Computed values

NaLi8NSe3 in Pm-3m was studied in the RPA on the volume (on PBEsol's orbitals), where its V_0 (RPA) equals 14.92 A^3/atom. Experimentally, LiAg3O2 (Ibam) has a volume of 14.10 Å³/atom (diffraction). Within the RPA on the volume (on r²SCAN's orbitals), LiAg3O2 in Ibam is found to have a V_0 (RPA) of 14.05 A^3/atom. In experiments on CuNbO3 (C2/m), the volume is 13.54 Å³/atom (diffraction). CuNbO3 in C2/m was studied in the RPA on the volume (on r²SCAN's orbitals), where its V_0 (RPA) equals 13.72 A^3/atom. Within the RPA on the volume (on PBEsol's orbitals), Na2Al2TeS3 in C2 is found to have a V_0 (RPA) of 24.76 A^3/atom. Within the RPA on the volume (on r²SCAN's orbitals), A15 V3Al is found to have a V_0 (RPA) of 13.41 A^3/atom. Within the RPA on the volume (on r²SCAN's orbitals), Ca2Sn3O8 in C2/m is found to have a V_0 (RPA) of 13.81 A^3/atom. Within the RPA on the volume (on r²SCAN's orbitals), Nb2Be17 in R-3m is found to have a V_0 (RPA) of 8.81 A^3/atom. Measurements on Mg(OH)F (Pnma) find a volume of 9.10 Å³/atom (diffraction). Within the RPA on the volume (on r²SCAN's orbitals), Mg(OH)F in Pnma is found to have a V_0 (RPA) of 9.01 A^3/atom.